{"compound": "double perovskite MgLa2GeO6", "system": "-1% isotropic strain within the (0001) plane", "method": "DFT (r2SCAN)", "calculated smallest direct gap [eV]": 5.067}
{"compound": "cubic tin telluride", "method": "hybrid DFT (HSE06)", "calculated smallest direct gap [eV]": 0.326, "median energy of the optical transitions [eV]": 1.668, "expt.": "band gap = 0.18 eV (NaCl type, at L)"}
{"compound": "C16H12S2", "space_group": "P2_1", "method": "r2SCANh", "calculated smallest direct gap [eV]": 3.513}
{"compound": "Ga6AsP5", "space_group": "C222", "method": "GW (G0W0@r2SCAN)", "calculated smallest direct gap [eV]": 2.175}
{"compound": "C5H6N2O5", "space_group": "P-1", "system": "at 4 gigapascals", "method": "r2SCAN0", "calculated smallest direct gap [eV]": 4.584}
{"compound": "thoreaulite (Ta2SnO6)", "method": "RS-DDH", "calculated smallest direct gap [eV]": 3.451}
{"compound": "Cd2SnSe3S", "space_group": "Cm", "system": "+2.4% strain applied along the [001] axis", "method": "hybrid DFT (HSE06)", "calculated smallest direct gap [eV]": 2.169, "hole mass (harmonic mean over directions) [m_e]": 0.466, "energy relative to the unstrained cell [meV/atom]": 1.549, "uniaxial stress, positive in tension [GPa]": 0.856}
{"compound": "InGaS3", "space_group": "Cmc2_1", "system": "-0.5% strain applied along the [001] axis", "method": "HSE06+D3(BJ)", "calculated smallest direct gap [eV]": 3.003, "expt.": "unstrained InGaS3 (P61): band gap = 2.73 eV (imaging spectroscopic ellipsometry)"}
{"compound": "SrPtF6", "space_group": "Fm-3m", "system": "+1.5% isotropic strain within the (001) plane", "method": "DSH", "calculated smallest direct gap [eV]": 9.266}
{"compound": "LiS", "space_group": "P63/mmc", "method": "DFT-PBEsol", "calculated smallest direct gap [eV]": 1.058}
{"compound": "C6H21GaN3P", "space_group": "Cc", "method": "HSE06+D3(BJ)", "remark": "doubtful: the cell isn't fully relaxed", "calculated smallest direct gap [eV]": 5.986}
{"compound": "Ga2Al2NAs3", "space_group": "P-4m2", "system": "+2.25% isotropic strain within the (001) plane", "method": "hybrid DFT (HSE06)", "calculated smallest direct gap [eV]": 1.350, "median energy of the optical transitions [eV]": 5.168}
{"compound": "SiO2", "space_group": "Ia-3d", "system": "+0.75% biaxial strain in the (111) plane", "method": "hybrid DFT (HSE06)", "calculated smallest direct gap [eV]": 7.388, "expt.": "unstrained SiO2 (P42/mnm): optical gap = 8.75 eV (single crystal, 290 K, optical absorption threshold)"}
{"compound": "ScO2 (scandium dioxide)", "space_group": "C2/m", "method": "DFT-PBEsol", "calculated smallest direct gap [eV]": 3.543}
{"compound": "CaBi2ZrO6", "space_group": "R3", "method": "vdW-DF2", "calculated smallest direct gap [eV]": 3.368}
{"compound": "Ge2Si7C", "space_group": "Imm2", "method": "hybrid DFT (HSE06)", "calculated smallest direct gap [eV]": 0.497}
{"compound": "Sc2SeTe2", "space_group": "R-3m", "system": "+0.8% isotropic strain within the (0001) plane", "method": "r2SCAN+rVV10", "calculated smallest direct gap [eV]": 1.323}
{"compound": "C12H24N2S2", "space_group": "P-1", "system": "at 1.5 gigapascals", "method": "HSE06+D3(BJ)", "calculated smallest direct gap [eV]": 3.052, "hole mass (harmonic mean over directions) [m_e]": 5.798}
{"compound": "BaO", "space_group": "P63mc", "method": "DD-r2SCANH", "calculated smallest direct gap [eV]": 4.782, "expt.": "BaO (NaCl type, Fm-3m): smallest direct gap = 3.98 eV (single crystal, 2 K, direct gap at X point)"}
{"compound": "Pb5BeS3Se3", "space_group": "P3m1", "system": "at the lattice parameters of Hg5BeS3Se3", "method": "DFT-PBEsol", "calculated smallest direct gap [eV]": 0.416}
{"compound": "C18H10F3NO6S4", "space_group": "P-1", "system": "at 3 GPa", "method": "PBE0", "calculated smallest direct gap [eV]": 2.387}
{"compound": "SO2 (sulfur dioxide)", "space_group": "Aea2", "method": "DD-PBE0", "calculated smallest direct gap [eV]": 7.034}
{"compound": "C10H4N4S4", "space_group": "P2_1/c", "system": "at 6 gigapascals", "method": "rVV10", "calculated smallest direct gap [eV]": 1.165, "expt.": "C10H4N4S4 (P21/c) at ambient pressure: optical gap = 2.61 eV (powder, diffuse reflectance)"}
{"compound": "BAl6P2As5", "space_group": "Imm2", "method": "SG4", "calculated smallest direct gap [eV]": 0.617}
{"compound": "Hf2SnSe6", "space_group": "C2/m", "system": "at the lattice parameters of Ti2SnSe6", "method": "DFT (LDA)", "remark": "doubtful: the gap is so narrow that the bands may be crossed or inverted", "calculated smallest direct gap [eV]": 0.338}
{"compound": "NaLi2AcSb2", "space_group": "P-3m1", "method": "hybrid DFT (HSE06)", "calculated smallest direct gap [eV]": 1.449, "hole mass (harmonic mean over directions) [m_e]": 0.262}
{"compound": "C6H14S5", "space_group": "C2", "system": "at 3 gigapascals", "method": "HSE06+D3", "calculated smallest direct gap [eV]": 4.958, "hole mass (harmonic mean over directions) [m_e]": 1.421}
{"compound": "ZrTi3Se12", "space_group": "Cm", "method": "r2SCAN+D3(BJ)", "calculated smallest direct gap [eV]": 0.430}
{"compound": "YSc4AlN6", "space_group": "P3m1", "method": "TPSSh", "calculated smallest direct gap [eV]": 1.853}
{"compound": "Mg2CuAlSe4", "space_group": "I-42m", "method": "hybrid DFT (HSE06)", "calculated smallest direct gap [eV]": 2.746, "hole mass (harmonic mean over directions) [m_e]": 0.797}
{"compound": "C7H5P", "space_group": "Pc", "system": "+1% strain applied along the [010] axis", "method": "HSE06+D3", "remark": "doubtful: the cell may not be fully relaxed", "calculated smallest direct gap [eV]": 4.175, "hole mass (harmonic mean over directions) [m_e]": 2.623, "energy relative to the unstrained cell [meV/atom]": -0.045, "uniaxial stress, positive in tension [GPa]": 0.110}
{"compound": "YNaO2", "space_group": "P6_3/mmc", "system": "at the lattice parameters of YAgO2", "method": "DFT (LDA)", "calculated smallest direct gap [eV]": 2.030}